DFT results

When tetragonal NaLaSn₂O₆ in No. 123 is calculated with MACE-MPA-0 (machine-learned potential), the elastic stiffness coefficient c44 is 61.91 GPa, the Poisson's ratio νH in the Hill approximation is 0.290, the vL (polycrystal) is 6.471 km/s, the polycrystalline transverse sound velocity is 3.522 km/s and the θD from the mean sound velocity is 490.1 K.
When tetragonal NiCu₂Ru in No. 123 is calculated with PET-OMat-S (machine-learned potential), the elastic stiffness coefficient c44 is 96.46 GPa, the Poisson's ratio νH in the Hill approximation is 0.356, the vL (polycrystal) is 4.922 km/s, the polycrystalline transverse sound velocity is 2.326 km/s and the θD from the mean sound velocity is 338.3 K.
We ran SevenNet-0 (machine-learned potential) on tetragonal Cu₃In₂GaSe₆ in No. 115 and found that its elastic stiffness coefficient c44 is 20.25 GPa, its Poisson's ratio νH in the Hill approximation is 0.358, its vL (polycrystal) is 3.671 km/s, its polycrystalline transverse sound velocity is 1.724 km/s and its θD from the mean sound velocity is 199.0 K.
When InGaSb2 in P3m1 is calculated with PBE (remark: doubtful), the elastic stiffness coefficient c44 is 18.37 GPa, the Poisson's ratio νH in the Hill approximation is 0.262, the HV (empirical estimate) is 3.385 GPa, the vL (polycrystal) is 3.604 km/s, the polycrystalline transverse sound velocity is 2.048 km/s and the θD from the mean sound velocity is 210.8 K.
When InAl3O6 in R3 is calculated with MACE-MPA-0 (machine-learned potential), the elastic stiffness coefficient c44 is 98.88 GPa, the Poisson's ratio νH in the Hill approximation is 0.272, the vL (polycrystal) is 8.345 km/s, the polycrystalline transverse sound velocity is 4.672 km/s and the θD from the mean sound velocity is 725.9 K.
Measurements on Ag (Fm-3m) find a C44 of 46.1 GPa (fcc, 298 K), a Poisson's ratio of 0.37 (fcc), a longitudinal speed of sound of 3650 m/s (298 K), a transverse speed of sound of 1.61 km/s (polycrystal, 295 K) and a Debye temperature of 225 K (fcc, bulk value). When fcc Ag is calculated with PBE, the elastic stiffness coefficient c44 is 41.07 GPa, the Poisson's ratio νH in the Hill approximation is 0.365, the vL (polycrystal) is 3.565 km/s, the polycrystalline transverse sound velocity is 1.643 km/s and the θD from the mean sound velocity is 211.0 K.
Experiment gives MgAg (Pm-3m) a C44 of 47.55 GPa (beta', single crystal, 300 K). When B2 MgAg in No. 221 is calculated with PBEsol, the elastic stiffness coefficient c44 is 55.98 GPa, the Drude ħω_p (rms average over x, y and z) is 8.510 eV, the orientation-averaged ρλ product is 9.132 10⁻¹⁶ Ω m², the Poisson's ratio νH in the Hill approximation is 0.314, the vL (polycrystal) is 4.291 km/s and the polycrystalline transverse sound velocity is 2.233 km/s.
We ran SevenNet-l3i5 (machine-learned potential) on Hg3Al2S6 in R3 and found that its elastic stiffness coefficient c44 is 13.36 GPa, its Poisson's ratio νH in the Hill approximation is 0.319, its vL (polycrystal) is 3.314 km/s, its polycrystalline transverse sound velocity is 1.708 km/s and its θD from the mean sound velocity is 193.4 K.
We ran PET-OMat-S (machine-learned potential) on Cd6Se5Te in P3m1 and found that its elastic stiffness coefficient c44 is 13.18 GPa, its Poisson's ratio νH in the Hill approximation is 0.341, its vL (polycrystal) is 3.394 km/s, its polycrystalline transverse sound velocity is 1.669 km/s and its θD from the mean sound velocity is 177.8 K.
We ran PET-OMat-S (machine-learned potential) on B2NP in P3m1 and found that its elastic stiffness coefficient c44 is 162.9 GPa.
We ran MACE-MPA-0 (machine-learned potential) on In2ScAlO6 in P4/mmm and found that its elastic stiffness coefficient c44 is 32.93 GPa, its Poisson's ratio νH in the Hill approximation is 0.329, its vL (polycrystal) is 6.089 km/s, its polycrystalline transverse sound velocity is 3.073 km/s and its θD from the mean sound velocity is 448.9 K.
When fcc K is calculated with PBEsol, the elastic stiffness coefficient c44 is 2.83 GPa.
We ran MACE-MPA-0 (machine-learned potential) on Cs6OI4 in R-3c and found that its elastic stiffness coefficient c44 is 4.34 GPa, its Poisson's ratio νH in the Hill approximation is 0.272, its vL (polycrystal) is 2.047 km/s, its polycrystalline transverse sound velocity is 1.147 km/s and its θD from the mean sound velocity is 102.1 K.
We ran MACE-MPA-0 (machine-learned potential) on tetragonal Mg₄MnO₅ in No. 139 and found that its elastic stiffness coefficient c44 is 107.3 GPa.
We ran MACE-MPA-0 (machine-learned potential) on trigonal CoAuTl₃ in No. 156 and found that its elastic stiffness coefficient c44 is 11.98 GPa.
We ran PET-MAD-S 1.6 (machine-learned potential) on MgZnSe2 in P63mc and found that its elastic stiffness coefficient c44 is 18.21 GPa.
As measured, HfO2 (P21/c) has a Debye temperature of 484 K (polycrystal, from elastic constants, from sonic-resonance elastic moduli). As measured, HfO2 (phase not stated) has a Poisson's ratio of 0.25 (bulk value). We ran LDA on cubic HfO2 in Fm-3m and found that its elastic stiffness coefficient c44 is 77.03 GPa, its Poisson's ratio νH in the Hill approximation is 0.310, its vL (polycrystal) is 6.381 km/s, its polycrystalline transverse sound velocity is 3.346 km/s and its θD from the mean sound velocity is 510.6 K.
As measured, Si3N4 (P63/m) has a C44 of 117 GPa (β, gas-pressure sintered polycrystal, single-crystal constants derived from X-ray elastic constants via Kröner model, X-ray diffraction), a Poisson's ratio of 0.27 (ceramic, hot-pressed, density 3.31 g/cm3), a Vickers hardness of 16 GPa (ceramic, 298 K, hot-pressed commercial grade, NC 132) and a longitudinal speed of sound of 10600 m/s (β, ceramic, sintered, acicular grains in fine-grained matrix). As measured, Si3N4 (phase not stated) has a transverse speed of sound of 6.2 km/s and a Debye temperature of 1248 K. When β-Si₃N₄ is calculated with CHGNet 0.3.0 (machine-learned potential), the elastic stiffness coefficient c44 is 82.88 GPa, the Poisson's ratio νH in the Hill approximation is 0.292, the HV (empirical estimate) is 13.97 GPa, the vL (polycrystal) is 10.04 km/s, the polycrystalline transverse sound velocity is 5.442 km/s and the θD from the mean sound velocity is 821.8 K.
We ran SevenNet-l3i5 (machine-learned potential) on BaPbSn2O6 in P4/mmm and found that its elastic stiffness coefficient c44 is 80.21 GPa, its Poisson's ratio νH in the Hill approximation is 0.251, its vL (polycrystal) is 5.677 km/s, its polycrystalline transverse sound velocity is 3.272 km/s and its θD from the mean sound velocity is 444.8 K.
We ran PBE on trigonal In₂GaPAs₂ in No. 156 and found that its elastic stiffness coefficient c44 is 26.67 GPa, its Poisson's ratio νH in the Hill approximation is 0.269, its HV (empirical estimate) is 4.498 GPa, its vL (polycrystal) is 4.345 km/s, its polycrystalline transverse sound velocity is 2.442 km/s and its θD from the mean sound velocity is 271.0 K.
Experiment gives Sn3N4 (Fd-3m) a nanoindentation hardness of 13 GPa (polycrystal, load 0.003 N, nanoindentation). We ran PBEsol on β-Sn3N4 in P63/m and found that its elastic stiffness coefficient c44 is 33.39 GPa, its Poisson's ratio νH in the Hill approximation is 0.371, its HV (empirical estimate) is 4.851 GPa, its vL (polycrystal) is 5.150 km/s, its polycrystalline transverse sound velocity is 2.334 km/s and its θD from the mean sound velocity is 307.2 K.
When rhombohedral GaBP₂ in No. 160 is calculated with PET-OMat-S (machine-learned potential), the elastic stiffness coefficient c44 is 67.46 GPa, the Poisson's ratio νH in the Hill approximation is 0.218, the HV (empirical estimate) is 10.94 GPa, the vL (polycrystal) is 7.386 km/s, the polycrystalline transverse sound velocity is 4.435 km/s and the θD from the mean sound velocity is 578.9 K.
We ran PBEsol on trigonal In₂GaP₂As in No. 156 and found that its elastic stiffness coefficient c44 is 29.31 GPa, its Poisson's ratio νH in the Hill approximation is 0.283, its HV (empirical estimate) is 5.037 GPa, its vL (polycrystal) is 4.732 km/s, its polycrystalline transverse sound velocity is 2.602 km/s and its θD from the mean sound velocity is 297.3 K.
When hexagonal Co₃Ag in No. 187 is calculated with PET-OMat-S (machine-learned potential), the elastic stiffness coefficient c44 is 41.65 GPa, the Poisson's ratio νH in the Hill approximation is 0.336, the vL (polycrystal) is 4.922 km/s, the polycrystalline transverse sound velocity is 2.449 km/s and the θD from the mean sound velocity is 350.7 K.